DFT results

[HSE06] AlAuZr (space group P63mc): volume = 18.6 Å³ per atom
[MS2] CuLi (space group Pm-3m): volume = 12.0 Å³ per atom
[r2SCAN] CoCu4Ta (space group F-43m) (remark: doubtful: a missing or small moment may come from starting with too little spin, or none): volume = 12.2 Å³ per atom
[LDA] Sn3Se2I2 (space group C2/m) (remark: doubtful: it relaxed to a cell whose proportions differ from the given one's by over 8%): volume = 32.3 Å³ per atom
[r2SCAN] MoN2 (space group P-6m2), -3% biaxial strain in the (0001) plane: volume = 9.0 Å³ per atom
[PET-OMat-S (machine-learned potential)] Cu2Ga2La (space group I4/mmm): volume = 18.7 Å³ per atom
[PBEsol] AlGa2PSb2 (space group P3m1), uniaxial [1-100] strain of +0.75%: volume = 26.0 Å³ per atom
[PET-OMat-S (machine-learned potential)] Cu2Zr3 (space group I4/mmm): volume = 18.6 Å³ per atom
[HSE12s] Cd3ClI2P (space group Pm): volume = 34.7 Å³ per atom
[PET-MAD-S 1.6 (machine-learned potential)] silver indium telluride (space group I-42m): volume = 34.3 Å³ per atom [measured: AgInTe2 (I-42d): volume = 33.02 Å³/atom (diffraction)]
[HSE06] MgMnPt2 (space group Pmmm), P = 3 GPa: volume = 15.1 Å³ per atom
[WC] AlGa2N3 (space group I-4m2), uniaxial [110] strain of +1.6%: volume = 11.2 Å³ per atom
[LDA] Cd2PbSeTe2 (space group Cm), uniaxial [010] strain of +1.5%: volume = 34.4 Å³ per atom
[Tersoff (force field)] 10H-silicon carbide (space group P3m1), P = 8 GPa: volume = 10.0 Å³ per atom [measured: SiC (P3m1) at ambient pressure: volume = 10.34 Å³/atom (diffraction)]
[HSE06] CaNi2P2 (space group I4/mmm): volume = 14.0 Å³ per atom
[r2SCAN] C4HfNbW2 (space group Pmm2): volume = 11.0 Å³ per atom
[PBEsol] Cd2HgS5Zn2 (space group R3m): volume = 22.5 Å³ per atom
[r2SCAN+SOC] BaSnF6 (space group R-3): volume = 14.6 Å³ per atom
[SevenNet-l3i5 (machine-learned potential)] B4HfTa (space group Pmmm): volume = 9.6 Å³ per atom
[LDA] CaF6Sn (space group P312): volume = 14.2 Å³ per atom
[PBEsol] CdHg2S5SeZn3 (space group Cm), +3.6% isotropic strain within the (001) plane: volume = 23.4 Å³ per atom
[PBEsol] Be2Zn2Te3Se (space group Pm): volume = 23.4 Å³ per atom
[PET-OMat-S (machine-learned potential)] YCuSe2 (space group P2/m): volume = 23.3 Å³ per atom
[HSE06] Nb2Ta3Zn (space group P4/mmm): volume = 17.4 Å³ per atom
[SevenNet-0 (machine-learned potential)] SrPbCl4 (space group P4/mmm): volume = 29.5 Å³ per atom
[PBEsol] α-boron (space group R-3m): volume = 7.2 Å³ per atom [measured: volume = 7.32 Å³/atom (diffraction)]
[PET-OMat-S (machine-learned potential)] scandium antimonide (space group P63/mmc): volume = 26.2 Å³ per atom [measured: ScSb (Fm-3m): volume = 25.14 Å³/atom (diffraction)]
[PBEsol] BeCl4Cu2 (space group I-42m): volume = 19.4 Å³ per atom
[r2SCAN+SOC] MgLaAgAu (space group R3m): volume = 23.6 Å³ per atom
[HSE06] BaO3Pb2 (space group Immm): volume = 18.8 Å³ per atom
[r2SCAN] AsGaInP (space group R3m): volume = 24.6 Å³ per atom
[r2SCAN] LaSc5O9 (space group Cm): volume = 12.0 Å³ per atom